Compound	Symmetry	Case	Functional	Remark	Result	lab value
GaRu₃C	Pm3̄m	-	PBE	-	volume per atom 13.0 A^3/atom	-
Mg₂ZnO₃	C2/m	biaxial ε∥ = +0.75%, (001) plane	rigid-ion Morse (force field)	-	strain energy 1.142 meV per atom; average in-plane stress (tensile positive) 2.585 GPa	-
Sb₂Te₃	-	2D sheet, uniaxial strain εxx = +0.8%, x ∥ shortest lattice vector	HSE06@PBE	-	calculated band gap 1.01 eV	-
K₂TaNbO₆	Pmm2	-	PBEsol	doubtful	shortest distance between niobium and a neighbouring atom 1.926 angstrom	-
PbHF	F4̄3m	-	PBEsol	-	lowest zone-center optical phonon frequency (negative if imaginary) 116.6 cm^-1	-
G-phase Hf₆Co₁₆Ge₇	-	-	PBE	-	magnetization M 0.00 Bohr magnetons per atom	-
Li₂MgMn₃O₈	R3̄m	biaxial ε∥ = -0.8%, (0001) plane	PBE	-	magnetization M 0.64 Bohr magnetons per atom	Li2MgMn3O8 (P4332): net moment = 0.643 μB/atom (roughly, at 1.8 K, by magnetisation measurements, on a polycrystal)
Ba₂RuPbO₆	P4/mmm	-	PBEsol	-	lattice constant a 4.174 angstrom; length of lattice vector c 8.409 angstrom; density ρ 7.696 g/cm3; mean NN distance 2.195 angstrom; smallest first-neighbour distance of barium 2.881 angstrom; largest Ba–ligand distance in the first coordination shell 3.046 angstrom	-
rock salt TiN	Fm3̄m	-0.8% strain applied along the [111] axis	LDA	-	DOS within ~0.2 eV of EF 0.392 states/eV per atom; Fermi-surface average of vF 7.453 10⁵ m/s; strain energy 0.828 meV per atom; uniaxial stress σ (positive in tension) -3.672 GPa	-
Ba₂TiSnO₆	Amm2	+2% strain applied along the [001] axis	r2SCAN	-	effective mass of electrons 0.46 m0	-
delafossite AgInO2	R-3m	-	vdW-DF-cx	-	calculated smallest valence-to-conduction band gap at the same k-point 0.993 eV	smallest direct gap = 3.0 eV (3-layer polytype, powder, diffuse reflectance)
Mn₃Co₃Sn₂	Amm2	biaxial ε∥ = -1%, (001) plane	PBE	-	DOS within ~0.2 eV of EF 1.114 states/eV per atom; spin polarisation near the Fermi level -35.37 %; maximum local spin moment 2.402 μB; strain energy 1.865 meV per atom; average in-plane stress (tensile positive) -1.817 GPa	-
La₂MoO₆	P3̄1m	-	PBEsol	-	effective mass of electrons 0.82 m0	-
Sb₂AsPF	C2/m	biaxial ε∥ = -2%, (001) plane	PBE+D3(BJ)	-	volume per atom 21.2 A^3/atom	-
Sm2TiAlO6	R-3	-	PBE	-	DOS within ~0.2 eV of EF 1.558 states/eV per atom; spin polarisation near the Fermi level 100 %; maximum local spin moment 5.289 μB	-
AgInFe₄O₈	F4̄3m	-	PBEsol	not the ground state; doubtful	maximum local spin moment 3.683 μB	-